Simulation summary

Within r2SCAN+rVV10, Cs2AgVCl6 (P-3m1) is found to have a formation energy per atom of -1.82 eV/atom.

NiTa2Se5 (Cmcm) was studied in r2SCAN+rVV10, where its formation energy per atom equals -0.83 eV/atom.

Co5Th (No. 191) was studied in DFT (PBE), where its formation energy per atom equals -0.14 eV/atom. In the lab, it shows a formation enthalpy of -102 kJ/mol, or -0.1762 eV/atom (high-temperature direct synthesis calorimetry).

Within hybrid DFT (HSE06), Y3AlO6 (Cmc21) is found to have a formation energy per atom of -3.58 eV/atom.

Within DFT (r2SCAN), SnPbNa2O4 (No. 13) is found to have a formation energy per atom of -1.63 eV/atom.

KSeO3 (No. 150) was studied in DFT (r2SCAN), where its formation energy per atom equals -1.17 eV/atom.

Within r2SCAN+rVV10, HfThSe4 (No. 10) is found to have a formation energy per atom of -1.67 eV/atom.

PbHgK (No. 194) was studied in DFT (r2SCAN), where its formation energy per atom equals -0.20 eV/atom.